{"compound": "CaPbTe2", "space_group": "P4/mmm", "method": "HSE06@PBE", "calculated energy band gap [eV]": 1.4}
{"compound": "Cu5Ni", "space_group": "P4/mmm", "method": "DFT-PBE", "calculated energy band gap [eV]": 0.0}
{"compound": "SnMg4SiO8", "space_group": "F-43m", "system": "-1.5% (001) biaxial strain", "method": "PBE0@PBE", "calculated energy band gap [eV]": 5.6}
{"compound": "NiAs-type molybdenum mononitride", "space_group": "P63/mmc", "system": "uniaxial [1-100] strain of -1.5%", "method": "LAK", "calculated energy band gap [eV]": 0.0, "experiment": "unstrained MoN (P63mc): band gap = 0 eV (a metal, no gap)"}
{"compound": "SnCu", "space_group": "P63/mmc", "system": "keeping the AuSn lattice", "method": "WC", "calculated energy band gap [eV]": 0.0}
{"compound": "Ti3HfSi8", "space_group": "C222", "system": "-3.6% (001) biaxial strain", "method": "TPSS", "calculated energy band gap [eV]": 0.0}
{"compound": "GeTe", "space_group": "P63/mmc", "system": "on the lattice of SnTe", "method": "HSE06@PBE", "calculated energy band gap [eV]": 1.1, "experiment": "unstrained GeTe (amorphous): optical gap = 0.52 eV (298 K, photon energy where absorption coefficient is 100 cm-1)"}
{"compound": "ZnCdS2", "space_group": "P3m1", "system": "uniaxial [0001] strain of -3.6%", "method": "HSE06@PBE", "calculated energy band gap [eV]": 2.6}
{"compound": "Ni2P2S3Se3", "space_group": "R3", "method": "r2SCAN+rVV10", "calculated energy band gap [eV]": 1.3}
{"compound": "Si5Ge3Sn2", "space_group": "R3m", "system": "+1.5% (0001) biaxial strain", "method": "AM05", "calculated energy band gap [eV]": 0.0}
{"compound": "LiNaTe", "space_group": "P4/nmm", "method": "r2SCANh", "calculated energy band gap [eV]": 3.4}
{"compound": "Hg5STe4", "space_group": "Cm", "system": "keeping the Cd5STe4 lattice", "method": "PBEsol0", "calculated energy band gap [eV]": 0.6}
{"compound": "PdNiAuSb", "space_group": "P3m1", "method": "LAK", "calculated energy band gap [eV]": 0.0}
{"compound": "sodium orthothioborate (Na3BS3)", "space_group": "C2/c", "system": "sheared by +1.5% between the [001] and [010] axes", "method": "rSCAN", "calculated energy band gap [eV]": 2.9}
{"compound": "HfSSe", "space_group": "P3m1", "method": "DFT-HSE06", "calculated energy band gap [eV]": 1.3}
{"compound": "AlGaO3", "space_group": "R3m", "method": "DFT-PBE", "calculated energy band gap [eV]": 3.1, "experiment": "AlGaO3 (alloy, R-3c): band gap = 6.45 eV (film, XPS energy-loss onset)"}
{"compound": "Nb5Hf2N7", "space_group": "C2/m", "method": "DFT-PBE", "calculated energy band gap [eV]": 0.0}
{"compound": "B2 CoTi", "method": "PW91", "calculated energy band gap [eV]": 0.0, "experiment": "band gap = 0 eV (a metal, no gap)"}
{"compound": "Al4P2AsSb", "space_group": "Cm", "method": "DFT-PBE", "calculated energy band gap [eV]": 0.8}
{"compound": "germanium(IV) nitride (Ge3N4)", "space_group": "I-43d", "method": "DFT-PBEsol", "calculated energy band gap [eV]": 1.9}
{"compound": "lanthanum orthoniobate (LaNbO4)", "space_group": "P-4m2", "method": "AM05", "calculated energy band gap [eV]": 1.4, "experiment": "LaNbO4 (monoclinic fergusonite, C2/c): band gap = 4.35 eV (powder, UV-vis diffuse reflectance)"}
{"compound": "NbZrHf2O8", "space_group": "Amm2", "method": "DFT-PBEsol", "calculated energy band gap [eV]": 0.0}
{"compound": "molybdenum(IV) selenide (MoSe2)", "system": "atomically thin sheet, biaxial strain ε∥ = +2%", "method": "GFN1-xTB (tight binding)", "calculated energy band gap [eV]": 1.0}
{"compound": "AlNbC2", "space_group": "P3m1", "method": "DFT-r2SCAN", "calculated energy band gap [eV]": 0.0}
{"compound": "rhodochrosite (manganese(II) carbonate)", "system": "moments aligned ferromagnetically", "method": "PBE+U", "calculated energy band gap [eV]": 3.4}
{"compound": "Zr5SnN8", "space_group": "F-43m", "method": "DFT-PBEsol", "calculated energy band gap [eV]": 0.9}
{"compound": "PtSn3Te8", "space_group": "C2/m", "method": "DFT-HSE06", "calculated energy band gap [eV]": 0.0}
{"compound": "ZrAl2BaO6", "space_group": "P21/m", "method": "HSE06@PBE", "calculated energy band gap [eV]": 4.1}
{"compound": "Hf2SrBaO6", "space_group": "P4/mmm", "system": "-1% (001) biaxial strain", "method": "HSE06@PBE", "calculated energy band gap [eV]": 5.4}
{"compound": "lead(II) selenide (PbSe)", "system": "atomically thin sheet, biaxial strain ε∥ = -1.2%", "method": "HSEsol", "calculated energy band gap [eV]": 1.7}
{"compound": "Al2Ni5Pt", "space_group": "R-3m", "system": "under 2 GPa", "method": "DFT-PBEsol", "calculated energy band gap [eV]": 0.0}
{"compound": "SnSi2C3", "space_group": "P3m1", "method": "DFT-r2SCAN", "calculated energy band gap [eV]": 1.5}